According to HSE06, RbH2I (space group Pmmn) has a calculated E_g of 5.3 eV.

According to rVV10, Sn2S3Te (space group P3m1) (remark: without LO-TO splitting) has a highest optical phonon frequency at Γ of 303 cm⁻¹.

At the HSE06 level, Ga3AlAsP3 (space group Pm) shows a formation energy from the elements of -0.5 eV per atom.

At the r2SCAN level, TiNbSnC (space group P6_3mc) shows a basal-plane ρ_e-ph at room temperature of 21.03 micro-ohm cm, a ρ_ph(300 K) along c of 63.11 micro-ohm cm, a λ of 0.568 and an electron mean free path at room temperature of 5.262 nm.

At the RPA@r2SCAN level, TiCu4Al (space group Cmmm) shows a formation energy from the elements of -0.2 eV per atom.

According to BEEF-vdW, Hf2Nb2C3N (space group Pmmm) has a mean density of states in a window of roughly ±0.2 eV centred on E_F of 0.244 states/eV per atom.

At the r2SCAN level, Co3NiRu4 (space group Im-3m) shows a net magnetization of 1.4 μ_B/atom.

According to r2SCAN, SrGa2Se2Te2 (space group Cccm) has a frequency of the lowest Γ-point optical mode (negative values denote imaginary frequencies) of 35.21 cm⁻¹, a directionally averaged lattice thermal conductivity κ_L at room temperature of 1.338 W m-1 K-1 and a lattice thermal conductivity (κ_xx + κ_yy + κ_zz)/3 at room temperature with one isotope per element of 1.356 W m-1 K-1.

At the SCAN level, CsCl-type caesium iodide (space group Pm-3m) shows a volume per atom of 49 Å3/atom. Experiment gives CsI (Pm-3m) a volume of 47.62 Å³/atom (diffraction).

According to r2SCAN+D3(BJ), MgCaO2 (space group R-3m) (-1.6% biaxial strain in the (0001) plane) has a calculated direct band gap of 5.537 eV.

According to rVV10, Ge3S4Se2 (space group C2/m) has a frequency of the lowest Γ-point optical mode (negative values denote imaginary frequencies) of 54.46 cm⁻¹.

According to vdW-DF-C09, CaLaPtCu (space group P3m1) has a volume per atom of 24 Å3/atom.